Simulation summary

Q: What does PBE+U give for KNa2NiF5 (space group P4/mbm)?
A: The atomic volume is 14.4 A^3/atom.

Q: What does PET-OMAD-S (machine-learned potential) give for trigonal NbSiC2 (space group P3m1, no. 156)?
A: The atomic volume is 12.2 A^3/atom.

Q: What does GGA-PBEsol give for Ta3NbP4 (space group Pmmm)?
A: The atomic volume is 15.8 A^3/atom.

Task: estimate the SevenNet-l3i5+D3(BJ) (machine-learned potential) result for trigonal ordered Ga0.5Al0.5N (space group P3m1, no. 156) (-1% uniaxial strain along [0001]).
Answer: atomic volume 10.9 A^3/atom

Measurements on Au2Pb (Fd-3m) find a volume of 20.75 Å³/atom (diffraction).
Task: estimate the r²SCAN result for cubic Au2Pb (space group Fd-3m, no. 227).
Answer: atomic volume 21.7 A^3/atom

Task: estimate the SevenNet-l3i5 (machine-learned potential) result for rhombohedral ordered CdS0.5Se0.5 (space group R3m, no. 160) (R3m order with 12% unlike pairs).
Answer: atomic volume 28.0 A^3/atom

Task: estimate the Stillinger-Weber (force field) result for rhombohedral ordered ZnS0.2Se0.4Te0.4 (space group R3m, no. 160) (+2.4% uniaxial strain along [11-20]).
Answer: atomic volume 24.8 A^3/atom

Q: What does CHGNet 0.3.0 (machine-learned potential) give for monoclinic V2W3C2N3 (space group Pm, no. 6) (-1.5% biaxial strain in the (001) plane)?
A: The atomic volume is 9.7 A^3/atom.

Q: What does SevenNet-l3i5 (machine-learned potential) give for hexagonal Cu3S2Se (space group P-6m2, no. 187) (-4.5% biaxial strain in the (0001) plane)?
A: The atomic volume is 17.0 A^3/atom.

Task: estimate the PET-MAD-S 1.6 (machine-learned potential) result for orthorhombic PtPdSi (space group Amm2, no. 38) (-0.8% biaxial strain in the (001) plane).
Answer: atomic volume 14.3 A^3/atom

Experimentally, SiP2 (Pa-3) has a volume of 15.28 Å³/atom (diffraction).
Task: estimate the DFT-LDA result for pyrite-type SiP2.
Answer: atomic volume 15.2 A^3/atom

Task: estimate the r²SCAN result for rhombohedral LaB3C3 (space group R3m, no. 160).
Answer: atomic volume 10.0 A^3/atom